We ran r2SCAN+rVV10 on MoTeO6 (No. 148) and found that its static dielectric constant is 53.2.
We ran r2SCAN on AuPO3 (No. 20) and found that its electronic permittivity is 3.32.
We ran r2SCAN+rVV10 on Cs4Ti4Ge3O16 (No. 160) and found that its formation energy is -2.63 eV/atom.
When the indium uranium oxide In2UO6 (No. 162) is calculated with r2SCAN, the density is 7.93 g/cm³ and the cohesive energy is 5.46 eV/atom.
We ran r2SCAN+rVV10 on Rb2Te2 (Pbam) and found that its lowest optical vibration at Γ is 26 cm⁻¹ and its highest vibration at Γ, with the longitudinal shift is 165 cm⁻¹.
We ran r2SCAN, for one domain at 0 K on Zr3GeO8 (No. 121) and found that its size of the longitudinal piezoelectric coefficient d along c is 0.0 pC/N.
We ran r2SCAN+rVV10 on the potassium chromium tin selenide KCrSnSe4 (No. 6) and found that its density is 4.52 g/cm³, its energy above competing phases is -9 meV/atom and its cohesive energy is 3.58 eV/atom.
We ran HSE06 on CaGeN2 (I-42d) and found that its formation energy is -0.66 eV/atom.
When Sr2CrSbO6 (No. 148) is calculated with r2SCAN (remark: the magnetic order is undecided), the net magnetic moment is 0.00 μB/atom.
When the potassium terbium chloride K3TbCl6 (No. 146) is calculated with r2SCAN, the largest coupling of a longitudinal thickness vibration is 2.4 %, the largest longitudinal piezoelectric strain coefficient is 14.4 pC/N, the largest longitudinal piezoelectric stress coefficient is 0.15 C/m², the largest transverse coefficient e31,f of a clamped film is 0.11 C/m², the largest longitudinal piezoelectric voltage coefficient is 266.7 mV m/N and the largest harvesting figure e31,f²/ε is 0.2 GPa.
We ran HSE06 on BiGaO3 (Cmcm) and found that its volume is 13.6 Å³/atom.
When the cadmium nickel bromide CdNiBr4 (No. 166) is calculated with r2SCAN+rVV10, the formation energy is -0.84 eV/atom.
We ran r2SCAN on intermetallic Mg3Ag12Cd3Al2 (No. 155) and found that its net magnetic moment is 0.00 μB/atom.
We ran r2SCAN, averaged at 300 K on willemite-II Si3N4 and found that its mean hole mass is 1.46 mₑ.
When Cs3MgGe2Br9 (No. 160) is calculated with r2SCAN, the computed band gap is 3.19 eV.
We ran derived from perturbation theory for the dielectric response (r2SCAN) on gamma-In2S3 (P-3m1) and found that its largest principal refractive index is 2.73 and its mean Born charge of In is 3.32 e.
When the zinc aluminum selenide ZnAl2Se4 (No. 82) is calculated with HSE06, the computed band gap is 3.30 eV. As measured, it has a band gap of 3.52 eV (13 K, optical energy gap).
We ran r2SCAN+rVV10 on La2SeI (No. 166) and found that its volume is 31.1 Å³/atom.
We ran r2SCAN on Ta2CuH3 (P4/nmm) and found that its density is 12.93 g/cm³, its energy above competing phases is 96 meV/atom, its cohesive energy is 4.52 eV/atom and its states at Fermi level is 0.35 per eV per atom.
When B2 YZn (No. 221) is calculated with r2SCAN, the density is 5.65 g/cm³, the energy above competing phases is -22 meV/atom, the cohesive energy is 3.18 eV/atom and the states at Fermi level is 0.95 per eV per atom.
When the barium bismuth scandium oxide Ba2BiScO6 (No. 225) is calculated with HSE06, the formation energy is -2.48 eV/atom.
We ran r2SCAN, static, by perturbation theory on KInI2Br2 (Cc) and found that its powder's static d is 5.97 pm/V and its static d for like polarisations in the best direction is 9.76 pm/V.
We ran HSE06 with spin-orbit coupling on Bi2TeF4 (No. 160) and found that its spin splitting at the conduction edge in HSE06 is 368 meV, its band gap with spin-orbit coupling in HSE06 is 1.18 eV, its spin splitting at the valence edge in HSE06 is 0.000 meV, its Rashba coefficient of the valence edge in HSE06 is 0.00 eV Å, its excess of the least direct gap over the band gap with spin-orbit coupling in HSE06 is 0.29 eV and its valley splitting of the valence edge in HSE06 is 0.000 meV.
When the iron copper phosphide FeCu2P2 (No. 12) is calculated with r2SCAN, the formation energy is -0.01 eV/atom.
We ran r2SCAN on the radium gallium telluride RaGa2Te4 (No. 97) and found that its electronic permittivity is 7.24.
When InGaO3 II is calculated with r2SCAN, the bulk modulus is 198 GPa.
When the zirconium selenide ZrSe2 (No. 166) is calculated with HSE06+D3, the formation energy is -1.52 eV/atom.
When Ba3Lu2O5Te (No. 123) is calculated with r2SCAN, the electronic permittivity is 4.68, the lowest optical vibration at Γ is 31 cm⁻¹ and the highest vibration at Γ, with the longitudinal shift is 746 cm⁻¹.
When the strontium lanthanum platinum antimonide SrLaPt2Sb2 (No. 187) is calculated with PBEsol, the formation energy is -1.05 eV/atom.
We ran an independent-particle absorption spectrum (r2SCAN, shifted to HSE06's gap) on ScAlCO (No. 166) (gap: HSE06, wavelength: 589, thickness: 500) and found that its computed height of the onset of absorption above the band gap is 1.75 eV, its spread of the onset of absorption between polarisations is 0.04 eV, its absorption coefficient at 589 nm is 0.00 per μm and its limiting solar efficiency of a film 500 nm thick is 2.9 %.
When cubic Rb2GeF6 (Fm-3m) is calculated with r2SCAN, the volume is 17.1 Å³/atom. As measured, Rb2GeF6 (P63mc) has a volume of 16.35 Å³/atom (diffraction).